Simulation summary

MnVO3F3 (R3) | GGA-PBEsol | magnetic moment per atom: 0.00 Bohr magnetons per atom
Mn1 O4 S1 (Cmcm) | r²SCAN | formation energy from the elements: -1.73 eV/atom [measured: formation enthalpy = -254.6 kcal/mol (298 K, evaluated from literature data)]
As1 S2 Tl1 (R-3m) | GGA-PBE | theoretical density: 6.08 g/cm³ | energy above the lowest-energy combination of other phases: 85 meV/atom | cohesive energy of the solid: 2.96 eV/atom [measured: As1 S2 Tl1 (lorandite, P21/c): density = 5.53 g/cm³ (calculated from cell, X-ray)]
Li1 O4 Sb1 Zn1 (Imma) | r2SCAN+rVV10 | formation energy from the elements: -1.81 eV/atom
Mn2 W1 (Fd-3m) | GGA-PBE | theoretical density: 13.10 g/cm³ | energy above the lowest-energy combination of other phases: 24 meV/atom | cohesive energy of the solid: 5.45 eV/atom | density of states at the Fermi energy: 1.16 per eV per atom
In2 P1 Re8 (P4/mmm) | r²SCAN | formation energy from the elements: 0.56 eV/atom
HgTe (Pnma) | r2SCAN+D4 | formation energy from the elements: -0.10 eV/atom [measured: HgTe (F-43m): formation enthalpy = -33.89 kJ/mol]
YCI (C2/m) | GGA-PBEsol | magnetic moment per atom: 0.00 Bohr magnetons per atom
Cu1 Li2 O2 (Immm) | r²SCAN | max. atomic moment: 0.63 Bohr magnetons [measured: ordered moment = 0.92 μB (for Cu, very low temperature)]
cubic Na3Bi | HSE | calculated electronic band gap: 0.18 eV [measured: Na3Bi (P63/mmc): band gap = 0.3 eV (film, 2 layers, 5 K, scanning tunnelling spectroscopy)]
In2 Mg1 Te4 (I-4) | GGA-PBE | theoretical density: 4.91 g/cm³ | energy above the lowest-energy combination of other phases: -15 meV/atom | cohesive energy of the solid: 2.75 eV/atom [measured: In2 Mg1 Te4 (β-Cu2HgI4 type, I-42m): density = 5.39 g/cm³]
Al2 S3 (Cc) | r²SCAN | formation energy from the elements: -1.24 eV/atom [measured: Al2 S3 (P61): formation enthalpy = -1.501 eV/atom (single crystal, 298 K)]
Nd3(OH)9·4H2O (Pm) | r2SCAN+rVV10 | theoretical density: 3.70 g/cm³ | energy above the lowest-energy combination of other phases: 49 meV/atom
O5 Sm2 (P4/mbm) | HSE (remark: 4f levels left out) | calculated min. direct gap: 2.14 eV
As1 Mn1 Ni1 O5 (C2/c) | r²SCAN | volume per atom: 11.7 Å³ per atom
Pt1 Rb1 Te1 (P6_3/mmc) | r²SCAN | theoretical density: 7.07 g/cm³ | energy above the lowest-energy combination of other phases: 140 meV/atom | cohesive energy of the solid: 3.56 eV/atom | density of states at the Fermi energy: 0.68 per eV per atom